Calculated properties

Ti$_5$AlSb$_2$ in I4/mcm, tetragonal, (110) surface plane by r2SCAN meta-GGA => γ$_{surf}$ 1.51 J/m^2
TiAsTe in Immm, orthorhombic by Meep, on r²SCAN+rVV10 => dense-line contrast of the mask 94.2 %, best focus (BF) difference between two pitches on the photomask 8.6 nm
Nd$_3$In$_4$Ge in I4/mcm, tetragonal, spin-paired calculation by r2SCAN meta-GGA => crystal density 7.47 g/cm3, electronic density of states at the Fermi level N(E$_F$) 0.522 per eV per atom
TiNbAlC in P6$_3$mc, hexagonal, (10$\bar{1}$0) surface plane by r2SCAN meta-GGA => γ$_{surf}$ 2.14 J/m^2
zincblende CdS in F$\bar{4}$3m, cubic by r²SCANh => theoretical minimum direct band gap 2.13 eV, theoretical SOC-corrected band gap 2.11 eV, crystal density 4.74 g/cm3, energy relative to competing phases -431 meV per atom [experiment: band gap = 2.42 eV (sphalerite, 298 K), band gap = 2.4 eV (sphalerite), density = 4.82 g/cm³ (cubic)]
rhombohedral CdSnO$_3$ by HSE06 hybrid DFT => κ$_L$ along the highest-κ$_L$ direction (BTE, HSE06, 300 K) 8.21 W/mK, increase in lattice thermal conductivity on isotopic purification at 300 K (HSE06) 1.3 %
BaAu4Al4 in I4/m by r2SCAN meta-GGA => highest zone-centre vibrational wavenumber excluding the longitudinal-optical (LO) shift 370 1/cm, lowest optical phonon frequency 21 1/cm, vibrational frequency of barium moving in phase with its own copies 71 1/cm
1T-RhTe$_2$ in P$\bar{3}$m1, trigonal by rev-vdW-DF2 => mean atomic volume 24.2 Å³ per atom [experiment: RhTe2 (Pa-3): volume = 22.27 Å³/atom (diffraction)]
Na2US3 in C2/m by r2SCAN meta-GGA => G-modulus 25 GPa, Young's modulus (Y) 62 GPa
V3SiN in Cmcm by r2SCAN meta-GGA => mean atomic volume 11.2 Å³ per atom
Zn$_2$InSbN$_4$ in Pmn2$_1$, orthorhombic by HSE06 hybrid DFT => κ$_L$ along the highest-κ$_L$ direction (BTE, HSE06, 300 K) 43.75 W/mK
Li$_2$SnSiS$_4$ in I$\bar{4}$2m, tetragonal by r²SCANh => high-frequency dielectric constant 7.11, minimum optical phonon frequency at q = 0 -95 1/cm, highest Γ-point phonon frequency including LO–TO splitting 555 1/cm